Simulation summary

formula	space group	system	theory	remark	result	measured
Y2InAlN4	P2/m	-	GGA-PBEsol	doubtful	directionally averaged hole effective mass (harmonic mean) 0.753 m0	-
WZ GaAs	-	-	GGA-PBEsol	-	directionally averaged hole effective mass (harmonic mean) 0.063 m0; Hill shear modulus 41.35 GPa; E_Hill 103.1 GPa; second-order elastic constant C11 128.1 GPa; second-order elastic constant C12 44.08 GPa	GaAs (F-43m): shear modulus 46.6 GPa, Young's modulus 116 GPa; GaAs (zinc blende, F-43m): hole mass 0.5 m_e
gamma-CuBr	F-43m	+2% biaxial strain in the (111) plane	GGA-PBE	-	directionally averaged hole effective mass (harmonic mean) 0.423 m0; strain energy Es 3.303 meV/atom	unstrained CuBr (F-43m): hole mass 1.4 m_e (from emission band temperature shift, exciton-electron collision emission)
Cs2AgBiBr6	Fm-3m	-	SCAN	-	directionally averaged hole effective mass (harmonic mean) 0.363 m0	-
Cs2Pb2Cl3I3	P-4m2	-	r²SCAN	-	directionally averaged hole effective mass (harmonic mean) 0.181 m0	-
Ca2ZrHfO6	P4mm	-	GGA-PBE	doubtful	directionally averaged hole effective mass (harmonic mean) 1.655 m0	-
TiF2Cl2	Cmmm	+1% biaxial strain in the (010) plane, other dimensions held	r²SCAN+D3(BJ)	doubtful	directionally averaged hole effective mass (harmonic mean) 1.551 m0	-
Ba8Sb4OH2	I4/mmm	(001) biaxial strain, ε∥ = +2.4%, ε⊥ = 0	GGA-PBEsol	-	directionally averaged hole effective mass (harmonic mean) 0.306 m0; strain energy Es 9.960 meV/atom; mean biaxial stress (tension positive) 1.895 GPa	-
NaLiAsPN4	I-4	-	GGA-PBEsol	doubtful	directionally averaged hole effective mass (harmonic mean) 1.361 m0	-
NaAu3Se2	P-3m1	-	GGA-PBE	-	directionally averaged hole effective mass (harmonic mean) 0.396 m0; second-order elastic constant C11 20.84 GPa; second-order elastic constant C12 20.80 GPa; second-order elastic constant C13 10.83 GPa; second-order elastic constant C33 17.32 GPa	-
TaSbV2O10	P4	(001) biaxial strain, ε∥ = +1.6%, ε⊥ = 0	GGA-PBEsol	doubtful	directionally averaged hole effective mass (harmonic mean) 1.797 m0	-
Ba2SnZrO6	P4/mmm	-	GGA-PBEsol	doubtful	directionally averaged hole effective mass (harmonic mean) 1.320 m0	-
La3GeN3O2	Fmm2	-	GGA-PBEsol	-	directionally averaged hole effective mass (harmonic mean) 1.099 m0	-
YIn2BN4	I4/mmm	-	r²SCAN	-	directionally averaged hole effective mass (harmonic mean) 0.233 m0	-
YGa2N3	Immm	-	LDA	doubtful	directionally averaged hole effective mass (harmonic mean) 0.624 m0	-
zincblende SiGe	F-43m	+0.75% equibiaxial strain in (001)	GLLB-SC	-	directionally averaged hole effective mass (harmonic mean) 0.143 m0	-
LaYSc2O6	P-3m1	(10-10) biaxial strain, ε∥ = +3%, ε⊥ = 0	LDA	-	directionally averaged hole effective mass (harmonic mean) 1.512 m0	-
NaCl-type NaBr	-	P = 1.5 GPa	r²SCAN	-	directionally averaged hole effective mass (harmonic mean) 0.974 m0; Tm 1285 K	NaBr (NaCl type, Fm-3m) at ambient pressure: melting point 747 °C, or 1020 K
Al4SnO8	C2/m	(001) biaxial strain, ε∥ = +1.5%, ε⊥ = 0	GGA-PBEsol	-	directionally averaged hole effective mass (harmonic mean) 4.624 m0; strain energy Es 6.168 meV/atom; mean biaxial stress (tension positive) 6.045 GPa	-
Cd2Zn3S3Se2	R3m	-	LDA	-	directionally averaged hole effective mass (harmonic mean) 0.291 m0	-
half-Heusler TiCoSb	F-43m	P = 2 GPa	LDA+U+SOC	-	directionally averaged hole effective mass (harmonic mean) 0.815 m0	TiCoSb (half-Heusler C1b, F-43m) at ambient pressure: hole mass 1.9 m_e (single crystal, heavy holes, ARPES)
alpha-CsPbBr3	-	-	LDA (VWN)	-	directionally averaged hole effective mass (harmonic mean) 0.134 m0	CsPbBr3 (Pnma): hole mass 0.26 m_e (angle-resolved photoelectron spectroscopy)
Ga2AlBN4	Cm	P = 1.5 GPa	vdW-DF-cx	doubtful	directionally averaged hole effective mass (harmonic mean) 0.707 m0	-
Mg2SnSiO6	R3	-	r²SCAN	doubtful	directionally averaged hole effective mass (harmonic mean) 2.086 m0	-